Br4 Cs3 Ga1 [Pmn2_1] was studied in r2SCAN+rVV10, where its dNN(Ga–Br) equals 2.72 Å and its dNN(Cs–Br) equals 3.55 Å. Within r2SCAN+rVV10, As4 Be1 Cd1 Sn2 [I-4] is found to have an energy offset between the first and second valence bands of 0.00 eV. Ag1 In3 Se8 Sn2 [R3m] was studied in HSE, where its calculated Eg^SOC equals 0.00 eV. Within r2SCAN+rVV10 shifted to the HSE06 gap, ordered BiIn2.25Ga0.75S6 [Pm] is found to have a calculated absorption onset relative to the band gap of 0.29 eV, a lowest photon energy with direct absorption coefficient α_dir ≥ 10 μm⁻¹ of 3.23 eV, an α_dir(589 nm) of 0.00 per μm and an ideal PCE at 0.5 μm absorber thickness (direct transitions only) of 5.4 %. Within r2SCAN+U, Mg1 O3 V1 [Pnma] is found to have a rate of change of the band gap with pressure of -7.9 meV/GPa, a calculated slope of Eg versus the natural logarithm of volume of 1.54 eV, a relative change in magnetic moment per unit volumetric strain, (dM/M)/(dV/V) of 0.53 and a hydrostatic bulk modulus of 195 GPa. Within r2SCAN+rVV10, C6H4ClN3 [Fdd2] is found to have a formation energy from the elements of 0.2 eV atom⁻¹. Within r2SCAN+rVV10, C6H11I3N2 [P-1] is found to have an energy offset between the first and second valence bands of 0.00 eV. Within r²SCAN, Sc2InC [P63/mmc] (remark: metallic, and in good metals electrons carry most of the heat) is found to have a ratio of bulk modulus to shear modulus of 1.47, a speed of longitudinal sound waves of 5.96 km/s, a transverse speed of sound of 3.56 km/s, a mean acoustic wave velocity of 3.94 km/s, a characteristic Debye temperature Θ of 443 K and a minimum lattice thermal conductivity κ_min of 1.0 W/(m K). NiPt4CuGa2 [P4/mmm] was studied in r²SCAN, where its average net Bader charge per Ni atom equals 0.39 e, its average net Bader charge per Pt atom equals -0.64 e, its average net Bader charge per Cu atom equals 0.38 e and its average net Bader charge per Ga atom equals 0.91 e. Co1 Ga1 Y1 [Pnma] was studied in r²SCAN, where its maximum spin moment within an atomic sphere equals 1.48 Bohr magnetons, its avg. spin splitting (VBM − 1 eV to VBM) equals 0.046 eV, its average spin splitting in the lowest 1 eV of unoccupied states equals 0.053 eV, its maximal spin polarization P of the charge current equals 16 % and its energy of the most stable non-altermagnetic spin configuration with respect to the most stable altermagnetic one equals 12 meV per magnetic atom. Within r2SCAN+rVV10, K3Ca2PaTe6 [C2/m] is found to have a mean atomic volume of 36 Å³ per atom. Within r²SCAN, Cs2IrI2Br4 [I4/mmm] is found to have an average spin moment per Ir atom including induced moments of 1 Bohr magnetons. Within r²SCAN, Ca4 Ga3 Zn1 [Pmm2] is found to have a dNN(Zn–Ga) of 2.61 Å, a nearest-neighbour spacing d(Ga–Ga) of 2.71 Å, a dNN(Ca–Zn) of 3.09 Å and a dNN(Ca–Ga) of 3.13 Å. Within r2SCAN+rVV10, As1 Ir1 S4 [C2/m] is found to have an average net Bader charge per Ir atom of 0.66 e, an average net Bader charge per As atom of 1.06 e and an average net Bader charge per S atom of -0.43 e. Within r2SCAN+U, Mo1 Nb2 O6 [P2/c] is found to have a VB1–VB2 splitting in the spin channel of the VBM of 0.01 eV. B1 Ba1 Bi1 O4 [Pnma] was studied in r²SCAN, where its average net Bader charge per Ba atom equals 1.65 e, its average net Bader charge per Bi atom equals 1.79 e, its average net Bader charge per B atom equals 2.39 e and its average net Bader charge per O atom equals -1.46 e. C12H12Br2CdN4O6 [Fdd2] was studied in r2SCAN+rVV10, where its hole eff. mass (c direction) equals 0.46 mₑ and its m*h,a equals 49 mₑ. Within r2SCAN+rVV10, C2H5LiO2 [Pbca] is found to have an energy above the hull (EAH) of 166 meV/atom, a cohesion energy of 4.18 eV atom⁻¹ and a crystallographic density Dx of 1.45 g cm⁻³. Cs1 F6 Sc1 Zn1 [Imma] was studied in r2SCAN shifted to the HSE06 gap, where its refractive index along the a axis at 589 nm equals 1.49, its RI at 589 nm (along b) equals 1.47 and its refractive index n in the crystallographic c direction at λ = 589 nm equals 1.48. Cu2 Fe1 Ge1 Te4 [I-42m] was studied in r2SCAN+rVV10, where its net magnetization equals 0.0 μ_B/atom. Au1 Ba1 N1 Sr1 [Cmcm] was studied in r2SCAN+rVV10, where its elastic modulus c11 equals 78.3 GPa, its elastic modulus c12 equals 29.5 GPa, its elastic modulus c13 equals 31.2 GPa, its elastic modulus c22 equals 81.9 GPa, its elastic modulus c23 equals 34.2 GPa and its elastic modulus c33 equals 93.6 GPa. Within r²SCAN, Al1 Au2 Ti1 [P4/mmm] is found to have an average net Bader charge per Au atom of -1.61 e, an average net Bader charge per Ti atom of 1.39 e and an average net Bader charge per Al atom of 1.82 e. ordered Rb0.25Na0.75NO3 [R32] was studied in r²SCAN, where its dNN(N–O) equals 1.25 Å, its dNN(Na–O) equals 2.32 Å and its dNN(Rb–O) equals 2.79 Å. Within r²SCAN, B4 Fe4 Hf1 [P4_2/nmc] is found to have a maximum spin moment within an atomic sphere of 0.83 Bohr magnetons, an avg. spin splitting (VBM − 1 eV to VBM) of 0.034 eV, an average spin splitting in the lowest 1 eV of unoccupied states of 0.061 eV, a maximal spin polarization P of the charge current of 14 % and an energy of the most stable non-altermagnetic spin configuration with respect to the most stable altermagnetic one of 0.0 meV per magnetic atom. In experiments on C5H6O4Zn (P2/c), the volume is 9.66 Å³/atom (293 K, diffraction). Within r2SCAN+rVV10, C5H6O4Zn [P2/c] is found to have a mean atomic volume of 9 Å³ per atom. Within r²SCAN, Ir2 Ni2 Rh1 [C2/m] is found to have a maximum spin moment within an atomic sphere of 0.22 Bohr magnetons. Within r²SCAN, Co1 La7 Pt4 [Cm] is found to have an average net Bader charge per La atom of 1.29 e, an average net Bader charge per Co atom of -1.55 e and an average net Bader charge per Pt atom of -1.87 e. Within r²SCAN, Co2Ni5Pd4 [C2/m] is found to have a cobalt site moment of 2.15 Bohr magnetons. Within r²SCAN, Ru5 Ta1 [P-62m] is found to have an average atomic basin volume of tantalum from Bader analysis of 12.3 Å3 and an average atomic basin volume of ruthenium from Bader analysis of 14.6 Å3. CsCl-type YbTl was studied in r²SCAN, where its elastic shear modulus equals 22.9 GPa, its Young's modulus of elasticity equals 58.9 GPa, its Poisson's ratio ν equals 0.29, its crystallographic density Dx equals 11.4 g cm⁻³, its hydrostatic bulk modulus equals 45.8 GPa and its universal elastic anisotropy (AU) equals 1.7. Pd2 Sn1 Tb2 [P4/mbm] was studied in r²SCAN, where its Tb 5d contribution to N(EF) in states per eV per Tb atom equals 0.68, its Pd 4d contribution to N(EF) in states per eV per Pd atom equals 0.13, its Sn 5s contribution to N(EF) in states per eV per Sn atom equals 0.034 and its Sn 5p contribution to N(EF) in states per eV per Sn atom equals 0.40. Within r²SCAN, Al2 Hf1 Rh3 [P4/mmm] is found to have a Re εr at 633 nm wavelength of -0.29 and an imaginary relative permittivity (2nk) at 633 nm of 21.